Compound & Space group & Theory & Result & observed \\
\hline
Mg₃Y₂Bi₄ & P4̄3m & r2SCAN meta-GGA & crystallographic density D_x 5.395 g/cm3; average nearest-neighbor distance ⟨d_NN⟩ 2.990 Å; unit-cell edge length a 6.942 Å; ⟨d_NN⟩ (Bi site, 5-fold coordination) 3.000 Å & - \\
Ge₂Pb₃C₃Sn₂ & P3m1 & rev-vdW-DF2 & crystallographic density D_x 7.668 g/cm3; average nearest-neighbor distance ⟨d_NN⟩ 2.392 Å; unit-cell edge length a 3.669 Å; c-axis length 19.32 Å; average first-shell bond length around the Pb site 2.292 Å & - \\
manganese sulfide (MnS) & P6₃/mmc & DFT (PBE) & crystallographic density D_x 4.479 g/cm3; average nearest-neighbor distance ⟨d_NN⟩ 2.527 Å; unit-cell edge length a 3.544 Å; c-axis length 5.931 Å; ⟨d_NN⟩ (S site, 6-fold coordination) 2.527 Å & MnS (Fm-3m): density 4 g/cm³ (green form) \\
LiInHf₂O₆ & Pmm2 & DFT (PBEsol) & crystallographic density D_x 6.831 g/cm3; average nearest-neighbor distance ⟨d_NN⟩ 2.002 Å; unit-cell edge length a 3.545 Å; b lattice parameter 7.933 Å; c-axis length 4.968 Å; ⟨d_NN⟩ (Hf site, 5-fold coordination) 2.007 Å & - \\
ScB₂N₃ & P3m1 & DFT (PBEsol) & crystallographic density D_x 3.648 g/cm3; average nearest-neighbor distance ⟨d_NN⟩ 1.634 Å; unit-cell edge length a 2.796 Å; c-axis length 14.60 Å; ⟨d_NN⟩ (Sc site, 4-fold coordination) 1.986 Å & - \\
niobium iron antimonide (NbFeSb) & F4̄3m & DFT (PBEsol) & crystallographic density D_x 8.799 g/cm3; average nearest-neighbor distance ⟨d_NN⟩ 2.550 Å; unit-cell edge length a 5.889 Å; ⟨d_NN⟩ (Nb site, 4-fold coordination) 2.550 Å & a = 5.949 Å (polycrystal, 95.1% dense, X-ray diffraction) \\
isoferroplatinum (Pt₃Fe) & - & DFT (PBEsol) & crystallographic density D_x 18.59 g/cm3; average nearest-neighbor distance ⟨d_NN⟩ 2.725 Å; unit-cell edge length a 3.854 Å; ⟨d_NN⟩ (Pt site, 12-fold coordination) 2.725 Å & density 18.42 g/cm³ (isoferroplatinum, calculated from X-ray cell), a = 3.866 Å (isoferroplatinum) \\
zirconium disulfide (ZrS₂) & P2₁/c & r2SCAN meta-GGA & crystallographic density D_x 4.155 g/cm3; average nearest-neighbor distance ⟨d_NN⟩ 2.547 Å; unit-cell edge length a 6.160 Å; b lattice parameter 6.409 Å; c-axis length 6.382 Å; lattice parameter β (conventional cell) 99.72 degrees & ZrS2 (hexagonal, P-3m1): density 3.82 g/cm³ (298 K) \\
La₂PbHfO₆ & P4/mmm & r2SCAN meta-GGA & crystallographic density D_x 8.227 g/cm3; unit-cell edge length a 4.222 Å & - \\
Pd₂PtNiSi₄ & Pm & r2SCAN meta-GGA & crystallographic density D_x 8.470 g/cm3; average nearest-neighbor distance ⟨d_NN⟩ 2.376 Å; unit-cell edge length a 5.465 Å; b lattice parameter 3.471 Å; c-axis length 5.984 Å; lattice parameter β (conventional cell) 90.15 degrees & - \\
V₂Se₅ & Cmmm & DFT (PBEsol) & crystallographic density D_x 4.750 g/cm3; average nearest-neighbor distance ⟨d_NN⟩ 2.366 Å; unit-cell edge length a 4.824 Å; b lattice parameter 15.29 Å; c-axis length 4.708 Å; shortest interatomic distance involving V 2.306 Å & - \\
cubic Sr₂ZnMoO₆ & - & DFT (PBEsol) & crystallographic density D_x 5.830 g/cm3; average nearest-neighbor distance ⟨d_NN⟩ 2.096 Å; unit-cell edge length a 7.899 Å; ⟨d_NN⟩ (Zn site, 6-fold coordination) 2.045 Å & - \\